Simulation summary

Within r2SCAN+rVV10, LiHfZrIr₂CuSn₂ (R3m, rhombohedral) is found to have a volume of 16.6 Å³ per atom.
Within HSE06, cubic perovskite potassium tantalum oxide is found to have a volume of 12.7 Å³ per atom. In the lab, it shows a volume of 12.69 Å³/atom (298 K, diffraction).
Nb19Ge5 (P-3) was studied in r²SCAN, where its volume equals 17.2 Å³ per atom.
Within r²SCAN, KAl₃SnBiSb₃ (P3m1, trigonal) is found to have a volume of 32.7 Å³ per atom.
Within r2SCAN+rVV10, Y₂S₃ (yttrium sesquisulfide) (R3̄c, rhombohedral) is found to have a volume of 25.2 Å³ per atom. Experimentally, Y2S3 (P21/m) has a volume of 23.57 Å³/atom (293 K, diffraction).
Within r2SCAN+U, CrNbO₄ (chromium orthoniobate) (Pbcn, orthorhombic) is found to have a volume of 10.6 Å³ per atom.
Within r²SCAN, Li₃P (trilithium phosphide) (Fm3̄m, cubic) is found to have a volume of 13.1 Å³ per atom. Experiment gives Li3P (P63/mmc) a volume of 14.63 Å³/atom (167 K, diffraction).
Ti₈NbGa₂SbH₃ (P4/mmm, tetragonal) was studied in r²SCAN, where its volume equals 13.6 Å³ per atom.
Within vdW-DF-cx, ScAsSe₃ (R3m, rhombohedral) is found to have a volume of 22.8 Å³ per atom.
ordered CaIn₁.₂Al₁.₈ (R3̄m, rhombohedral) was studied in r²SCAN, where its volume equals 22.2 Å³ per atom.
MgGa2SiAs4 (I-42m) was studied in r²SCAN, where its volume equals 23.1 Å³ per atom.
Within r²SCAN, tantalum tungsten carbide (Ta₄WC₄) (I4/m, tetragonal) is found to have a volume of 11.8 Å³ per atom.